trigonal CaAl2Ge2 (calcium aluminum germanide) (P-3m1, No. 164) | r²SCAN | density 3.692 g/cm³ | mean distance to the nearest neighbour 2.637 Å | lattice constant a 4.170 Å | lattice constant c 7.148 Å | mean distance from the Ca site to its 6 nearest neighbours 3.048 Å [expt.: a = 4.175, c = 7.173 Å (powder, X-ray diffraction)]
hexagonal Ca-Rh-Al compound CaRhAl (P-62m, No. 189) | r²SCAN | density 4.963 g/cm³ | mean distance to the nearest neighbour 2.700 Å | lattice constant a 6.719 Å | lattice constant c 4.363 Å | mean distance from the Rh site to its 9 nearest neighbours 2.816 Å